Computed values

According to PBEsol, FeCoPtNi (Pmmm) (+1% uniaxial strain along [010]) has a calculated band gap of 0.00 eV. According to PW91, Pb₂SnTiO₆ (P4mm) has a calculated band gap of 1.09 eV. At the BLYP level, CaMn₂Sb₂ (P-3m1) (-2.4% biaxial strain in the (0001) plane) (remark: doubtful: the gap is so narrow that the bands may be crossed or inverted) shows a calculated band gap of 0.14 eV. According to PBE+D3(BJ)+SOC, cubic CeO₂ (+2% uniaxial strain along [110], other dimensions held) has a calculated band gap of 1.67 eV. Experiment gives unstrained CeO2 (Fm-3m) a band gap of 3.2 eV (bulk). At the PBEsol level, Y2CuO4 (I4/mmm) (on the lattice of Y2AgO4) shows a calculated band gap of 0.00 eV. At the revPBE level, HfSn₃O₈ (P-42m) (at 2 GPa) shows a calculated band gap of 1.32 eV. At the HSEsol level, cubic SrF₂ (Fm-3m) (-0.5% biaxial strain in the (110) plane) shows a calculated band gap of 9.01 eV. According to HSE06@PBE, Janus SnSSe (P3m1) (-0.75% biaxial strain in the (0001) plane) has a calculated band gap of 1.41 eV. When SnSSe (alloy, P-3m1) is measured, the band gap is 1.59 eV (nanostructure, diffuse reflectance). At the PBEsol level, a 2D sheet of WMoSe₄ (on the lattice of WMoS4) shows a calculated band gap of 1.35 eV. At the PBE+D3(BJ) level, In8P5As3 (Pm) shows a calculated band gap of 0.25 eV. According to GFN1-xTB (tight binding), W2Mo2S7Se (Cm) (-2.4% biaxial strain in the (100) plane) has a calculated band gap of 1.48 eV. At the LDA level, Ta₅NbSb₂ (P-4m2) (+1% biaxial strain in the (001) plane) shows a calculated band gap of 0.00 eV. At the WC level, ZrHfNbN₃ (Imm2) shows a calculated band gap of 0.00 eV. According to PBE, Pb2ZrHfO6 (P4/mmm) has a calculated band gap of 2.36 eV. At the HSE06+D3(BJ) level, CdZnSeTe (P3m1) (-1.5% uniaxial strain along [1-100]) shows a calculated band gap of 1.51 eV. According to PBE+D3, alpha-CsPbI₃ has a calculated band gap of 1.32 eV. According to HSE06@PBE, SnGe₂N₄ (Imma) (+1.5% biaxial strain in the (001) plane, other dimensions held) has a calculated band gap of 1.18 eV. According to PBEsol, a 2D sheet of MgP₂SnS₆ has a calculated band gap of 1.78 eV. According to PBE, RbLuTi2O6 (Amm2) (on the lattice of KLuTi2O6) has a calculated band gap of 2.40 eV. At the HSE06@PBE level, Bi₂O₃ (Fd-3m) (+1% biaxial strain in the (111) plane, other dimensions held) shows a calculated band gap of 3.95 eV. When unstrained Bi2O3 (α, monoclinic, P21/c) is measured, the band gap is 2.85 eV. According to HSE06, FeTaO₄ (C2/m) has a calculated band gap of 3.04 eV. According to HSE06@PBE, AlInN₂ (R3m) (-1% biaxial strain in the (0001) plane) has a calculated band gap of 1.90 eV. As measured, Al0.5In0.5N (alloy, wurtzite, P63mc) has an optical gap of 2.56 eV (film, sputtered on sapphire, degenerate n-type 10^20-10^21 cm-3, Burstein-Moss shifted). At the LDA (VWN) level, YLuO3 (P-3m1) (+1% biaxial strain in the (0001) plane) shows a calculated band gap of 3.93 eV. At the LDA level, NiCuAl₂ (P3m1) shows a calculated band gap of 0.00 eV.